Simulation summary

Crystal, Space group, Case, Theory, Bulk modulus [GPa], experimental value
cubic CaZn3Ti4O12, "Im-3, cubic", -, r2SCAN+U, 220, -
CaPt4Si2, P42/mnm, -, r²SCAN, 183, -
orthorhombic InAsO3, "Pnma, orthorhombic", -, r2SCAN+rVV10, 131, -
orthorhombic FeGa2O4, "Imma, orthorhombic", -, r2SCAN+U, 201, -
monoclinic Th2C2As, "C2/m, monoclinic", -, r²SCAN, 114, -
rhombohedral InSnS3, "R-3, rhombohedral", -, r2SCAN+rVV10, 38, -
SrAu5Cd, I-4m2, no spin, r²SCAN, 98, -
ilmenite TiSnO3, -, -, r2SCAN+rVV10, 44, bulk modulus 23 GPa (synchrotron powder diffraction in a diamond anvil cell to 19 GPa)
triclinic Cu2ZnSiSeS3, "P1, triclinic", -, r²SCAN, 83, -
rhombohedral Mg2Pt3O8, "R-3m, rhombohedral", -, r²SCAN, 145, -
orthorhombic NdGeF, "Cmcm, orthorhombic", -, r²SCAN, 95, -
Tl2MnSnSe4, I-42m, -, r²SCAN, 28, -
SnSbSe3, R3m, -, r2SCAN+rVV10, 39, -
Pt4Au5, I4/mmm, -, r²SCAN, 202, -
monoclinic Y4Mg3Ir2, "P2/m, monoclinic", -, LDA, 57, -
tetragonal Ag2MnGeSe4, "I-4, tetragonal", -, r²SCAN, 53, -
KCuO, I4/mmm, -, r2SCAN+U, 36, -
monoclinic BiIn3S6, "P21/m, monoclinic", -, r2SCAN+rVV10, 39, -
La5P4Te, Immm, -, r2SCAN+rVV10, 75, -
hexagonal Zr2Fe3Si, "P63/mmc, hexagonal", -, r²SCAN, 146, -
trigonal K3V3O8, "P-3m1, trigonal", -, r2SCAN+U, 60, -
tetragonal AlGe2As, "I-42d, tetragonal", -, r2SCAN+rVV10, 68, -
Mo2Ga2C, P63/mmc, -, r²SCAN, 166, bulk modulus 139 GPa (synchrotron X-ray diffraction in a diamond anvil cell)
rhombohedral Bi2FeGaO6, "R3, rhombohedral", -, r2SCAN+U, 113, -
tetragonal YHf2Ru3, "P4/mmm, tetragonal", -, r²SCAN, 174, -
ScMg2Sn, P4/mmm, -, r²SCAN, 61, -
tetragonal Ti5AlSb2, "I4/mcm, tetragonal", -, r²SCAN, 125, -
rhombohedral Sc4ZrN4, "R-3m, rhombohedral", -, r²SCAN, 162, -
cubic Li3SbO4 (lithium orthoantimonate), "I-43m, cubic", -, r²SCAN, 103, -
Rb3Y(BO3)2, P-3m1, -, r2SCAN+rVV10, 56, -
rhombohedral PuB2C, "R-3m, rhombohedral", -, r²SCAN, 160, -
BaZnGeSe4, Ama2, -, r²SCAN, 33, -